formula & space group & system & theory & remark & result & experiment \\
\hline
Sn$_2$HfZrO$_6$ & P4mm, No. 99 & - & r²SCAN & - & calculated minimum direct band gap 2.395 eV & - \\
Li$_2$NbOsO$_6$ & R-3, No. 148 & - & rSCAN & doubtful: it includes the strain energy of another functional's geometry & E$_{form}$ -2.14 eV/atom & - \\
CdGeAs$_2$ & Cm, No. 8 & - & PET-OMAD-S (machine-learned potential) & - & energy per atom referenced to the I-42d atomic arrangement 103.7 meV per atom & - \\
LaIrSi$_3$ & I4mm, No. 107 & - & LDA & - & mean atomic volume 17.5 Å³/atom & volume = 17.99 Å³/atom (diffraction) \\
antifluorite Na$_2$Se & - & (110) plane strained biaxially by +1% & LDA & - & elastic strain energy 1.011 meV per atom; average of the two in-plane principal stresses (tension taken as positive) 0.549 GPa & - \\
YBiO$_4$ & I4$_1$/amd, No. 141 & - & PBE & without LO-TO splitting & highest Γ-point phonon frequency 660 1/cm & - \\
YCuOS & Pmm2, No. 25 & - & PBEsol & - & mean atomic volume 16.6 Å³/atom & - \\
LuSi2NbO8 & I-4m2 & - & PBE & - & softest optical mode frequency at q = 0 (negative if unstable) 126.9 1/cm; average high-frequency dielectric constant 4.533; static refractive index n(0) averaged over directions 2.129; optical anisotropy Δn (n$_e$ − n$_o$) 0.091 & - \\
InAl5P6 & P31m & - & PBE & - & E$_{form}$ -0.56 eV/atom & - \\
Rb2TaNbO6 & Pmm2 & - & PBE & doubtful & hole conductivity effective mass (directional harmonic mean) 1.644 m0 & - \\
KMnF$_3$ & Pm-3m, No. 221 & constrained to the KCuF$_3$ lattice & LDA & - & largest local spin magnetic moment μ$_{spin}$ 4.020 μB & unstrained KMnF3 (perovskite, Pm-3m): ordered moment = 5.1 μB (for Mn, neutron diffraction) \\
body-centered cubic V & - & (110) plane strained biaxially by +1.5% & r²SCAN & - & mean atomic volume 13.4 Å³/atom & unstrained V (Im-3m): volume = 13.72 Å³/atom (diffraction) \\